DFT results

Q: What does r²SCAN+SOC give for InGa2AlP4(11-20) [P3m1, No. 156] (7.8 Å thick film) (remark: doubtful: it includes the strain energy of another functional's geometry)?
A: The surface energy σ is 0.73 J m-2.

Task: estimate the PBEsol+DMFT result for Y2RuFe3 [P6_3/mmc, No. 194].
Answer: largest paramagnetic-state d-shell local moment at long times 1.250 μ_B, maximum equal-time d-shell moment 2.147 μ_B and quasi-particle mass in units of the bare band mass 2.577

Task: estimate the DFT-LDA result for a neutral vacancy on the molybdenum sublattice (site 2 of 2) in Mo2VSnS8 [P3m1, No. 156] (36-atom host supercell).
Answer: electronic density of states near the Fermi level (within about 0.4 eV) 0.322 states/eV per atom, spin polarisation in the vicinity of the Fermi level -6.26 %, net magnetic moment of the simulation cell (spin only) 1.657 μ_B and largest atomic spin magnetic moment 0.515 μ_B

Task: estimate the r²SCAN+D3(BJ)-ATM result for Nb substituting for Ti in TiGa6 [P63/mmc] (1 in 6).
Answer: electronic density of states near the Fermi level (within about 0.4 eV) 0.383 states/eV per atom

Task: estimate the DFT-LDA result for Cd substituting for Mn in CuMnTe2 [P-4m2] (25% Cd).
Answer: electronic density of states near the Fermi level (within about 0.4 eV) 0.550 states/eV per atom, spin polarisation in the vicinity of the Fermi level 40.54 % and largest atomic spin magnetic moment 3.895 μ_B

Q: What does DFT-LDA give for the (010) surface of Sr2YTaO6 [P21/c] (5.9 Å film)?
A: The calculated VBM–CBM gap is 3.30 eV.
As measured, bulk Sr2YTaO6 (P21/c) has a band gap of 4.7 eV (powder, diffuse reflectance).

Task: estimate the PBEsol+DMFT result for niobium on the cadmium site in chalcopyrite CdSiAs2 [I-42d, No. 122] (1 out of 10).
Answer: largest paramagnetic-state d-shell local moment at long times 1.579 μ_B and maximum equal-time d-shell moment 2.143 μ_B

Task: estimate the r²SCAN+rVV10 result for In substituting for Co (site 1 of 2) in Co3Se4O10Cl2 [C2/m] (1 in 6).
Answer: net magnetic moment of the simulation cell (spin only) 14 μ_B and largest atomic spin magnetic moment 2.584 μ_B

Q: What does r²SCAN+rVV10 give for silicon on the lead site in rock salt PbSe [Fm-3m, No. 225] (25% Si doping)?
A: The length of lattice vector a is 6.079 Å, the mean distance between the dopant and its 6 nearest neighbours is 3.043 Å and the atomic volume change ΔΩ/Ω0 is -3.529 %.

Q: What does HSE06+D3 give for ordered MoS1.5Se0.5 [P1, No. 1]?
A: The average volume per atom is 18.3 Å³ per atom.

Task: estimate the SCAN+rVV10 result for lead on the tin site in Na10SrSn12 [I-43m, No. 217] (1 out of 24) (remark: doubtful: it includes the strain energy of another functional's geometry).
Answer: substitutional energy 0.01 eV

Q: What does r²SCAN+D3(BJ) give for As substituting for Se in BaYAgS2Se [Cmcm] (1 in 6)?
A: The calculated largest energy gap near the Fermi level is 1.435 eV and the calculated E_LUMO − E_HOMO is 0.000 eV.

Q: What does DFT (PBEsol) give for AuSnBi(11-20) [P3m1, No. 156] (4.2 Å thick film)?
A: The surface energy σ is 0.62 J m-2.

Q: What does HSE06 hybrid DFT give for Ni4Cu3Al(100) [I4/mmm, No. 139] (7.2 Å thick film) (remark: doubtful: it includes the strain energy of another functional's geometry)?
A: The surface energy σ is 1.89 J m-2.

Task: estimate the SCAN result for ZrGe3O8 [P2, No. 3] (remark: doubtful).
Answer: harmonic average of the effective mass of holes over crystal directions 2.266 m₀

Task: estimate the BEEF-vdW result for MnP-type WP [Pnma] (remark: doubtful: it includes the strain energy of another functional's geometry).
Answer: formation energy -0.33 eV/atom

Task: estimate the SevenNet-l3i5 (machine-learned potential) result for La2YIn3S6 [C2/m, No. 12].
Answer: average volume per atom 28.4 Å³ per atom

Q: What does DFT (PBEsol) give for a neutral Be interstitial in SrBeSbH [P3m1] (72-atom cell, from the pure elements) (remark: doubtful)?
A: The formation energy E_f is 3.33 eV.

Q: What does DFT (PBEsol) give for Hf2Ni3Cu4 [C2/m, No. 12]?
A: The compression modulus is 183 GPa.

Q: What does MACE-MPA-0 (machine-learned potential) give for Nb4NiPt [P2/m]?
A: The mixing energy relative to Nb2Pt and Nb2Ni in the Fmmm structure is -13.34 meV atom⁻¹.

Q: What does DFT-LDA give for a neutral vacancy on the germanium sublattice (site 1 of 5) in Zr4AlGe7 [C2, No. 5] (48-atom host supercell, chemical potentials taken from the elemental phases) (remark: doubtful: it includes the strain energy of another functional's geometry)?
A: The formation energy E_f is 2.52 eV.

Q: What does r²SCAN+rVV10 give for NbVRu2(110) [P4/mmm, No. 123] (6.2 Å thick film)?
A: The surface energy σ is 3.12 J m-2.

Q: What does TM give for a sheet of LiScI4 [C2/m, No. 12] (4 ML)?
A: The electron affinity χ is 4.50 eV.

Task: estimate the r²SCAN+SOC result for the (100) surface of SrScSn [P4/nmm] (11.9 Å film) (remark: doubtful: it includes the strain energy of another functional's geometry).
Answer: surface energy σ 0.91 J m-2

Q: What does r2SCAN meta-GGA give for a neutral Al vacancy (site 3 of 3) in Hf2CoAl8 [P4/mmm] (33-atom cell)?
A: The electronic density of states near the Fermi level (within about 0.4 eV) is 0.347 states/eV per atom.

Q: What does r2SCAN meta-GGA give for Na9Li6Mg [Pm-3m, No. 221] (dopants on mutually distant sites) (remark: doubtful: it includes the strain energy of another functional's geometry)?
A: The defect–defect interaction energy (negative if attractive) is -0.064 eV.

Q: What does DFT (PBEsol) give for cadmium on the gold site in Nb2AuC [R-3m, No. 166] (1 out of 7)?
A: The electronic density of states near the Fermi level (within about 0.4 eV) is 0.518 states/eV per atom.

Q: What does DFT (PBEsol) give for Ru6CoRhAl8 [Cmmm, No. 65]?
A: The formation energy is -0.70 eV/atom.

Task: estimate the HSE03 result for the (100) surface of WCoPt2 [I4/mmm] (5.7 Å film).
Answer: calculated VBM–CBM gap 0.00 eV

Q: What does HSE06 hybrid DFT give for the (110) surface of NH4At [P-43m] (9.2 Å film)?
A: The ionisation energy is 5.38 eV.

Task: estimate the r2SCAN meta-GGA result for HgZn2SSe2 [P1, No. 1].
Answer: GH 24.69 GPa, Hill-averaged Young's modulus 65.52 GPa, Poisson's ratio νH in the Hill approximation 0.327, longitudinal sound velocity vl (polycrystalline) 3.961 km/s, S-wave velocity of the polycrystalline material 2.009 km/s and θD from the mean sound velocity 233.8 K

Q: What does BLYP give for MgLaCu2(10-10) [P6_3/mmc, No. 194] (11.9 Å thick film)?
A: The electronic density of states near the Fermi level (within about 0.2 eV) is 0.914 states/eV per atom.